DFT results

Compound; Symmetry; Theory; Result; lab value
KGeP; #186; PET-MAD-S 1.6 (machine-learned potential); "single-crystal elastic constant C44 26.93 GPa; Hill-averaged Poisson ratio 0.213; aggregate compressional wave velocity VP 4.890 km/s; polycrystalline transverse sound velocity 2.954 km/s; θD from elastic constants 331.8 K"; -
TaIr3Al2; #123; PET-MAD-S 1.6 (machine-learned potential); "single-crystal elastic constant C44 127.8 GPa; Hill-averaged Poisson ratio 0.264; aggregate compressional wave velocity VP 4.966 km/s; polycrystalline transverse sound velocity 2.813 km/s; θD from elastic constants 383.4 K"; -
Ti2Mn2Co2GaAl; P-4m2; PBEsol; "single-crystal elastic constant C44 119.4 GPa; Hill-averaged Poisson ratio 0.280; aggregate compressional wave velocity VP 6.808 km/s; polycrystalline transverse sound velocity 3.762 km/s; θD from elastic constants 543.6 K"; -
Ge3Si8C; #156; MACE-MPA-0 (machine-learned potential); "single-crystal elastic constant C44 38.91 GPa; Hill-averaged Poisson ratio 0.276; empirically predicted hardness HV 6.514 GPa; aggregate compressional wave velocity VP 6.554 km/s; polycrystalline transverse sound velocity 3.647 km/s; θD from elastic constants 450.1 K"; -
FeCo3Au3; #160; EAM (force field); "single-crystal elastic constant C44 44.74 GPa; Hill-averaged Poisson ratio 0.371; aggregate compressional wave velocity VP 4.034 km/s; polycrystalline transverse sound velocity 1.829 km/s; θD from elastic constants 255.9 K"; -
Au5NiSb; #123; PET-OMat-S (machine-learned potential); "single-crystal elastic constant C44 22.43 GPa; Hill-averaged Poisson ratio 0.418; aggregate compressional wave velocity VP 3.000 km/s; polycrystalline transverse sound velocity 1.127 km/s; θD from elastic constants 142.3 K"; -
Mo3Cr5; #123; MACE-MPA-0 (machine-learned potential); "single-crystal elastic constant C44 76.89 GPa; Hill-averaged Poisson ratio 0.334; aggregate compressional wave velocity VP 7.019 km/s; polycrystalline transverse sound velocity 3.501 km/s; θD from elastic constants 492.8 K"; -
LiCrTe2; #164; WC; "single-crystal elastic constant C44 28.69 GPa; largest atomic spin magnetic moment 2.817 Bohr magnetons; Hill-averaged Poisson ratio 0.245; aggregate compressional wave velocity VP 3.695 km/s; polycrystalline transverse sound velocity 2.148 km/s; θD from elastic constants 252.0 K"; ordered moment = 3.09 μB (for Cr, 1.8 K, neutron powder diffraction)